Simulation summary

1. tetragonal WNb4Si [P4/mcc, tetragonal]: DFT-LDA DOS near E_F (about ±0.4 eV) 1.017 states/eV per atom
2. tetragonal Cd6S3Se2Te [P4/mmm, tetragonal], at the lattice parameters of Sn6S3Se2Te: GGA-PBEsol (remark: doubtful) DOS near E_F (about ±0.4 eV) 0.228 states/eV per atom
3. trigonal SnSi5C4Ge2 [P3m1, trigonal], under biaxial strain of -1.5% in the (10-10) plane: PBE+D3(BJ) DOS near E_F (about ±0.4 eV) 0.144 states/eV per atom
4. orthorhombic InTlK2O2Se2 [Pmm2, orthorhombic], +1.2% [100]/[001] shear strain: rev-vdW-DF2 DOS near E_F (about ±0.4 eV) 0.215 states/eV per atom
5. orthorhombic AlSc3B2N6 [Amm2, orthorhombic], at the lattice parameters of Ga3AlB2N6: vdW-DF (remark: doubtful) DOS near E_F (about ±0.4 eV) 0.122 states/eV per atom
6. orthorhombic IrCa2O4 [Cmce, orthorhombic]: r²SCAN DOS near E_F (about ±0.4 eV) 0.476 states/eV per atom
7. fct FePt: revTPSS (remark: not the ground state) DOS near E_F (about ±0.4 eV) 0.904 states/eV per atom, maximum local spin moment 2.962 Bohr magnetons [experimental value: ordered moment = 2.8 μB (for Fe, by neutron diffraction, on a bulk sample)]
8. tetragonal MoRe2O9 [I4/mmm, tetragonal], ordered I4/mmm structure with 67% unlike-atom pairs: DFT-LDA DOS near E_F (about ±0.4 eV) 0.178 states/eV per atom, ΔE vs. P4/mmm order -11.41 meV/atom
9. trigonal Mo3W2NbC6 [P3m1, trigonal]: WC DOS near E_F (about ±0.4 eV) 0.288 states/eV per atom
10. TaO2 [Pa-3], on the lattice of RuO2: rVV10 DOS near E_F (about ±0.4 eV) 0.647 states/eV per atom
11. trigonal Pt3Ta2SSe9 [P3m1, trigonal]: PBE+D3(BJ) DOS near E_F (about ±0.4 eV) 0.378 states/eV per atom
12. monoclinic Pt2SeTe3 [Pm, monoclinic]: GGA-PBEsol DOS near E_F (about ±0.4 eV) 0.343 states/eV per atom, ΔE vs. Cm order -1.297 meV/atom
13. orthorhombic Al2TiLa3O9 [Cmmm, orthorhombic], under biaxial strain of -0.8% in the (001) plane: WC DOS near E_F (about ±0.4 eV) 0.242 states/eV per atom, spin polarization near the Fermi level 38.62 %, maximum local spin moment 0.625 Bohr magnetons
14. V2H [I41/amd], -2% biaxial strain in the (001) plane: GGA-PBEsol DOS near E_F (about ±0.4 eV) 0.682 states/eV per atom, direction-averaged in-plane stress σ_ip (positive for tension) -9.291 GPa
15. trigonal Ni4Co3Ge4 [P3m1, trigonal], under biaxial strain of -1% in the (11-20) plane: GGA-PBEsol DOS near E_F (about ±0.4 eV) 0.826 states/eV per atom, E_strained − E_unstrained 2.131 meV/atom, direction-averaged in-plane stress σ_ip (positive for tension) -2.959 GPa
16. tetragonal Cu3Ba2O4Cl2 [I4/mmm, tetragonal]: r²SCAN DOS near E_F (about ±0.4 eV) 0.294 states/eV per atom